First-principles data

Crystal & Symmetry & measured & Method & Remark & Calculated band gap [eV] \\
\hline
YCrB2O6 & R-3 & - & HSE06 & - & 5.18 \\
CdAu4Pd7 & P-1 & - & r2SCAN & - & 0.00 \\
Er2SiO5 & P21/c & - & HSE06 & 4f levels left out & 6.52 \\
Pb4Zr3TiO12 & P1 & - & G0W0 with spin-orbit coupling & - & 4.27 \\
scheelite hafnium germanate & - & - & an optimally tuned hybrid with spin-orbit coupling & - & 6.99 \\
digallium tritelluride & Cc & Ga2Te3 (F-43m): band gap = 1.1 eV (298 K) & DD-RSH-CAM with spin-orbit coupling & - & 1.31 \\
ZnBe2Te3 & Cc & - & HSE06 & - & 2.75 \\
bytízite (Cu3SbSe3) & - & band gap = 0.95 eV (powder, 295 K, optical absorption edge) & HSE06+D3 & - & 1.36 \\
Ruddlesden–Popper Sn2Sr3O7 & Cmc21 & - & HSE06 & - & 4.16 \\
K2Te & Fm-3m & - & HSE06 & - & 3.00 \\
Hg2AcO & P4/nmm & - & r2SCAN & - & 0.00 \\
Al2GaN3 & Cm & Al2GaN3 (alloy, P63mc): band gap = 4.87 eV (film, optical transmittance and reflectance) & HSE06 & - & 4.71 \\
V2Sb24O41 & P222 & - & r2SCAN & - & 2.30 \\
Al2PbBr8 & C2/m & - & HSE06 & - & 4.44 \\
ordered Sn0.25Ge0.75O2 & Immm & - & r2SCANh & - & 3.21 \\
germanium(IV) sulfide & Pa-3 & GeS2 (phase not stated): band gap = 3.4 eV & HSE06 & - & 0.00 \\